DFT results

Q: What does r2SCAN give for cubic Li2TlZr (Fm-3m)?
A: The highest magnetic moment on any atom is 0.61 μ_B, the magnetization is 0.00 T, the absolute value of the spin polarization at EF is 0.0 % and the FM stabilisation energy against the most favourable competing order is -38.1 meV per magnetic atom.

Task: estimate the r2SCAN result for orthorhombic Mg2O6TeZn (Ibca).
Answer: total magnetic moment per atom 0.00 μB/atom

Q: What does r2SCAN+rVV10 give for orthorhombic PrRh3Si2 (Imma)?
A: The ωp,max is 3.77 eV and the maximum-to-median ratio of the three principal plasma frequencies is 1.6.

Task: estimate the HSE06 result for orthorhombic NaO6ScTi2 (Pmn2_1).
Answer: mean atomic volume 10.4 A^3/atom

Task: estimate the HSE06 result for orthorhombic AgFO2Ti (Ima2).
Answer: computed band gap 3.08 eV

Q: What does r2SCAN+rVV10 give for 3R-CCl2Lu2?
A: The ε(0) is 21.0.

Task: estimate the r2SCAN result for rhombohedral CuRhY3 (R3).
Answer: root-mean-square band velocity at EF 1.39 10⁵ m/s

Task: estimate the r2SCAN result for rhombohedral NaPSn (R3m).
Answer: computed band gap 0.79 eV
Measurements on NaPSn (P63mc) find a band gap of 0.95 eV (powder, diffuse reflectance).

Q: What does r2SCAN give for tetragonal GeMg2Pd4Si (P4/mmm)?
A: The formation energy per atom is -0.58 eV atom⁻¹.

Task: estimate the r2SCAN+rVV10 result for tetragonal PoSnTh (P4/nmm).
Answer: D_calc 10.01 g/cm^3, ΔE vs. competing phases 10 meV atom⁻¹, atomization energy per atom 5.03 eV atom⁻¹ and density of states at the Fermi energy 0.19 per eV per atom

Q: What does r2SCAN give for AlB2-type B2W?
A: The width of the energy window where the principal components of Re ε differ in sign is 0.00 eV, the chroma √(a*² + b*²) is 4, the L* is 91, the red–green coordinate a* is -3, the b* is -3 and the smallest principal plasma frequency ħω_p is 8.95 eV.

Task: estimate the PBEsol result for rhombohedral As2NaSn2 (R-3m).
Answer: electrical resistivity at 300 K 95.1 uOhm cm
As measured, As2NaSn2 (R-3m) has a resistivity of 290 μΩ cm (single crystal, in the basal plane, 295 K, two-probe).

Q: What does r2SCAN+rVV10 give for rhombohedral Br6CaPd (R-3)?
A: The mean atomic volume is 28.1 A^3/atom.

Q: What does r2SCAN+U give for trigonal CsLiMoO4 (P3c1)?
A: The mean atomic volume is 19.8 A^3/atom.

Task: estimate the r2SCAN+rVV10 result for hexagonal AlAu2Sr (P6_3/mmc).
Answer: electric field gradient Vzz at the Al site 2.96 10²¹ V/m², field-gradient asymmetry (Vxx − Vyy)/Vzz at the Al nucleus 0.00 and highest ²⁷Al NQR frequency 3.15 MHz

Task: estimate the LDA result for monoclinic BeC2N2S2 (C2).
Answer: total magnetic moment per atom 0.00 μB/atom

Q: What does r2SCAN+rVV10 give for triclinic SeTe (P1)?
A: The total magnetic moment per atom is 0.00 μB/atom.

Q: What does r2SCAN give for C14 Mg2Sr?
A: The mean atomic volume is 31.4 A^3/atom.
Measurements on it find a volume of 31.40 Å³/atom (diffraction).

Q: What does r2SCAN+rVV10 give for tetragonal AsKMn2Se (I4mm)?
A: The highest magnetic moment on any atom is 3.97 μ_B, the magnetization is 0.00 T and the FM stabilisation energy against the most favourable competing order is -464 meV per magnetic atom.

Q: What does PBEsol give for cubic BiRhSe (P2_13)?
A: The total magnetic moment per atom is 0.00 μB/atom.

Task: estimate the r2SCAN+rVV10 result for rhombohedral GeSe.
Answer: average effective mass of the heavier carrier 0.24 m₀

Task: estimate the r2SCAN result for monoclinic C5V6 (C2/m).
Answer: total magnetic moment per atom 0.00 μB/atom

Q: What does the Bethe-Salpeter equation (on r2SCAN's bands) give for orthorhombic ordered Cs0.2Li0.8Cl (Cmmm)?
A: The BSE binding energy of the lowest singlet exciton is 0.981 eV, the splitting between the lowest singlet and the lowest bright exciton is 0.000 meV, the energy difference ΔE between the first non-dark singlet state and the lowest singlet state is 0.000 meV, the total oscillator strength of the lowest bright exciton is 2.42 per nm³, the first bright exciton's oscillator strength in its most strongly absorbed polarisation is 7.3 per nm³ and the singlet–triplet energy gap ΔEST is 114.2 meV.

Q: What does HSE06 give for trigonal Ga2PSe (P-3m1)?
A: The computed smallest direct gap is 1.27 eV.